Within r2SCAN+D3(BJ), In<sub>2</sub>GaTeSe<sub>2</sub> [P3m1, #156] (under uniaxial strain of -0.8% in the [11-20] direction) (remark: without LO-TO splitting) is found to have an ω<sub>max</sub>(Γ) of 260 cm⁻¹.
Within r2SCAN+D3(BJ), Sn<sub>3</sub>SeS<sub>5</sub> [P3m1, #156] ((0001) biaxial strain, ε = +1.5%) (remark: without LO-TO splitting) is found to have an ω<sub>max</sub>(Γ) of 345 cm⁻¹.
Within r2SCAN+D3(BJ), AsF<sub>4</sub> [P1, #1] (pressure: 4.5 GPa) (remark: without LO-TO splitting) is found to have an ω<sub>max</sub>(Γ) of 759 cm⁻¹.
Y3SbTe2 [P-3m1] was studied in PBEsol (remark: without LO-TO splitting), where its ω<sub>max</sub>(Γ) equals 183 cm⁻¹.
Ga<sub>3</sub>BN<sub>2</sub>P<sub>2</sub> [P-4m2, #115] was studied in PBEsol (remark: without LO-TO splitting), where its ω<sub>max</sub>(Γ) equals 709 cm⁻¹.
CuInSe<sub>2</sub> [R3m, #160] was studied in PBEsol (remark: without LO-TO splitting), where its ω<sub>max</sub>(Γ) equals 225 cm⁻¹. Experimentally, CuInSe2 (I-42d) has a highest zone-centre phonon of 212 cm⁻¹ (unpolarised far-infrared reflectivity).
rock salt MgSe (under uniaxial strain of -3% in the [111] direction) was studied in PBEsol (remark: without LO-TO splitting), where its ω<sub>max</sub>(Γ) equals 202 cm⁻¹.
TaCuAl [Imma, #74] was studied in EAM (force field) (remark: doubtful: it relaxed to a cell whose proportions differ from the given one's by over 8%; without LO-TO splitting), where its ω<sub>max</sub>(Γ) equals 445 cm⁻¹.